Simulation summary

According to PBEsol, Pt2Ge2TeSe (P21) has a mean atomic volume of 19 Å3/atom.

At the HSE06+D3 level, BSe (Fmm2) shows a mean atomic volume of 17 Å3/atom.

According to N12, Sc5Co4Pd (P4/mmm) has a mean atomic volume of 15 Å3/atom.

According to HSE06, cubic perovskite SrTaO3 (Pm-3m) (+1.5% biaxial strain in the (110) plane) has a mean atomic volume of 13 Å3/atom.

According to PET-MAD-S 1.6+D3(BJ) (machine-learned potential), tellurium dioxide (C2/c) has a mean atomic volume of 15 Å3/atom. As measured, TeO2 (P41212) has a volume of 14.66 Å³/atom (diffraction).

According to r²SCAN, Pb2Ta2O7 (C2/m) has a mean atomic volume of 18 Å3/atom.

At the MACE-MPA-0 (machine-learned potential) level, ScZrTaO6 (P42nm) shows a mean atomic volume of 13 Å3/atom.

At the r²SCAN level, Mg2Au2Ga (Immm) (+3% biaxial strain in the (010) plane) shows a mean atomic volume of 19 Å3/atom.

At the r²SCAN level, K2SrCd2Te4 (C2/m) (-0.8% biaxial strain in the (010) plane) shows a mean atomic volume of 36 Å3/atom.

At the BEEF-vdW level, Ta5V3N6 (C2/m) shows a mean atomic volume of 11 Å3/atom.

According to MACE-MPA-0 (machine-learned potential), ScAgCu2F8 (I-4) (+2.4% biaxial strain in the (001) plane) has a mean atomic volume of 13 Å3/atom.

At the PBEsol level, germanium ditelluride (Pa-3) shows a mean atomic volume of 29 Å3/atom.

At the WC level, chalcopyrite silver aluminum selenide (+1.6% uniaxial strain along [110]) shows a mean atomic volume of 24 Å3/atom. Measurements on unstrained AgAlSe2 (I-42d) find a volume of 23.83 Å³/atom (diffraction).

At the PBEsol level, NdSb2O4Cl (P4/mmm) shows a mean atomic volume of 16 Å3/atom.

According to BEEF-vdW, W4Ag (I4/m) has a mean atomic volume of 17 Å3/atom.

According to PET-OMat-S (machine-learned potential), CaInSn (P63/mmc) (at 0.5 GPa) has a mean atomic volume of 27 Å3/atom.

According to LDA, hexagonal tungsten trioxide (P6/mmm) has a mean atomic volume of 15 Å3/atom. In the lab, WO3 (P6/mmm) shows a volume of 14.99 Å³/atom (diffraction).

At the r²SCAN level, Cs3NbO4 (Imm2) (+0.75% biaxial strain in the (001) plane) shows a mean atomic volume of 26 Å3/atom.

At the rVV10 level, C2H6N10O2 (P-1) (at 6 GPa) shows a mean atomic volume of 8 Å3/atom. When C2H6N10O2 (P-1) at ambient pressure is measured, the volume is 8.73 Å³/atom (153 K, diffraction).

At the PBEsol+U level, CsRb2MnO4 (I-4) shows a mean atomic volume of 23 Å3/atom.

At the PBEsol level, InAl3N2As2 (Cmm2) shows a mean atomic volume of 17 Å3/atom.

According to r²SCAN, SrPdBr6 (R-3) (-1% uniaxial strain along [1-100]) has a mean atomic volume of 31 Å3/atom.

At the r²SCAN level, PdAuSb2 (P-3m1) (at 2 GPa) shows a mean atomic volume of 22 Å3/atom.

According to Stillinger-Weber (force field), Cd3ZnS3Te (P3m1) (-2% uniaxial strain along [11-20]) has a mean atomic volume of 25 Å3/atom.